Simulation summary

Compound & Space group & System & measured & Functional & Remark & Result \\
\hline
Sr$_{2}$BN$_{2}$F & Pnma & - & - & an estimate of Ce³⁺'s light (PBEsol ΔSCF and a learned potential's force constants, scaled to measurement) & - & estimated E$_{em}$ (Ce³⁺, 5d→4f) 2.44 eV \\
antiperovskite Mg$_{3}$AsN & - & - & - & DFT-r2SCAN & - & mass density 3.62 g/cm^3; energy relative to the most stable decomposition products -35 meV/atom; crystal binding energy relative to isolated atoms 3.45 eV per atom \\
InSbS$_{3}$ & Cmc2$_{1}$ & - & - & rev-vdW-DF2 & - & mass density 4.61 g/cm^3; energy relative to the most stable decomposition products 49 meV/atom \\
ZrP2 & Pnma & no spin & ZrP2 (Pnma): volume 16.69 Å³/atom (diffraction) & DFT-r2SCAN & - & mean atomic volume 16.8 Å³ per atom \\
CoGa7Mo8O32 & Fmm2 & - & - & r2SCAN+U & the magnetic order is undecided & total magnetic moment per atom 0.04 μB per atom \\
α-quartz GeO$_{2}$ & P3$_{1}$21 & - & - & r2SCANh & - & total magnetic moment per atom 0.00 μB per atom \\
ZnBe$_{3}$Te$_{4}$ & P$\bar{4}$3m & neutral vacancy on the Zn sublattice, μ_Zn at the Zn-rich limit & - & r2SCAN+rVV10 & - & formation enthalpy 2.58 eV \\
YSc$_{5}$N$_{6}$ & C2/m & neutral vacancy on the N sublattice, μ_N at the N-rich limit & - & DFT-r2SCAN & - & formation enthalpy 2.92 eV \\
Sr$_{2}$La$_{2}$O$_{5}$ & R$\bar{3}$m & (10$\bar{1}$7) surface & - & DFT-r2SCAN & with the H2O split & E$_{ad}$ for H$_{2}$O adsorption -1.58 eV \\
AgIn2AsS2 & Cc & (11-1) surface & - & r2SCAN+rVV10 & - & surface energy σ 0.64 J m⁻² \\
ScInO$_{3}$ & R$\bar{3}$ & - & - & DFT-r2SCAN & - & mass density 5.65 g/cm^3; energy relative to the most stable decomposition products 37 meV/atom; crystal binding energy relative to isolated atoms 5.81 eV per atom \\
AgCuInGaTe$_{4}$ & I$\bar{4}$ & - & - & DFT-r2SCAN & - & E$_{form}$ -0.35 eV per atom \\
Ag(C$_{4}$H$_{6}$N$_{2}$S)(NO$_{3}$) & P2$_{1}$ & - & - & r2SCAN+rVV10 & - & shear modulus 5 GPa; Young's modulus (Y) 13 GPa \\
BaSeO$_{3}$ & P2$_{1}$/m & - & - & DFT-r2SCAN & - & theoretical E$_{g}$ 4.34 eV \\
YTa$_{3}$N$_{6}$ & P2$_{1}$/m & neutral vacancy on the N sublattice & - & DFT-r2SCAN & - & change in total supercell magnetisation on introducing a vacancy 0.00 Bohr magnetons \\
Mn$_{2}$FeCr$_{3}$O$_{8}$ & R$\bar{3}$m & - & - & r2SCAN+U & - & shear modulus 65 GPa; Young's modulus (Y) 173 GPa \\